Simulation summary

HSE06 hybrid DFT predicts that La7BiO12 in R-3 has a calculated band-gap energy of 4.11 eV.
HSE06 hybrid DFT predicts that IrOsSbTeSeS in P21 has a calculated Eg^dir of 1.34 eV and a calculated band gap in the presence of spin-orbit coupling of 0.72 eV.
HSE06 hybrid DFT predicts that K2Si2O5 in P21/c has a calculated band-gap energy of 6.01 eV.
r2SCAN meta-GGA gives ordered Sc0.5Ga0.5N in P3m1 a mass density of 5.06 g/cm³ and a crystal binding energy relative to isolated atoms of 5.34 eV/atom.
r2SCAN meta-GGA predicts that Rh2ZnGe2 in P-3m1 has a bulk elastic modulus of 152 GPa.
r2SCAN meta-GGA predicts that Ti7Pd11In2 in I4/mmm has a calculated band-gap energy of 0.00 eV.
r2SCAN meta-GGA predicts that CuSi in Cmcm has a mass density of 5.52 g/cm³, a crystal binding energy relative to isolated atoms of 4.11 eV/atom and an electronic density of states at the Fermi level N(EF) of 0.249 per eV per atom.
r2SCAN+rVV10 predicts that CsMgAlTe3(001) in C2/c has an ionization potential of 4.81 eV.
r2SCAN meta-GGA gives HfNi3 in I4/mmm a volume of 12.6 Å^3/atom.
r2SCAN meta-GGA gives Si37C35 in P3m1 a modulus of rigidity of 192 GPa and a Young's modulus of 446 GPa.
HSE06 hybrid DFT predicts that ZnCr(BO3)2 in R-3 has a calculated band-gap energy of 1.82 eV.
r2SCAN meta-GGA gives ordered AcAs0.5P0.5 in R-3m an electronic part of the relative permittivity at the r²SCAN level of 13.87.
HSE06 hybrid DFT predicts that Ca3Bi2Al2O3 in R32 has a calculated Eg^dir of 2.00 eV and a calculated band gap in the presence of spin-orbit coupling of 1.48 eV.
r2SCAN meta-GGA gives LiPrO2(11-1) in P21/c a specific surface energy of 0.90 J/m^2.
HSE06 hybrid DFT predicts that Ba5Ta4O15 in C2/m has a calculated band-gap energy of 4.66 eV. In experiments on Ba5Ta4O15 (P-3m1), the band gap is 3.98 eV (powder, UV-vis diffuse reflectance).
r2SCAN meta-GGA gives AlZr4N3 in P63/mmc a formation enthalpy of -1.58 eV/atom.
r2SCAN+U+rVV10 gives BaNi3Co2O10 in Cmcm a formation enthalpy of -1.23 eV/atom.
r2SCAN+rVV10 predicts that BaSiP2 in I4/mcm has a net magnetization of 0.00 μ_B/atom.
r2SCAN+rVV10 gives Cd2I3 in P-3m1 a net magnetization of 0.00 μ_B/atom.
r2SCAN meta-GGA gives Li2HgCl4 in Fd-3m a volume of 21.9 Å^3/atom.
r2SCAN meta-GGA predicts that Al(IO3)3 in P63 has a self-trapping energy EST of a hole of 0.65 eV and a self-trapped hole level depth of 2.05 eV.
r2SCAN+rVV10 gives ordered Mg0.5Cd0.5Te in P-4m2 a bulk elastic modulus of 40 GPa.
r2SCAN meta-GGA predicts that Y5CSe4(001) in I4/m has a N adsorption energy (r2SCAN) of -1.44 eV.
r2SCAN meta-GGA predicts that Ti4AlC2Cl in P63/mmc has a volume of 13.7 Å^3/atom.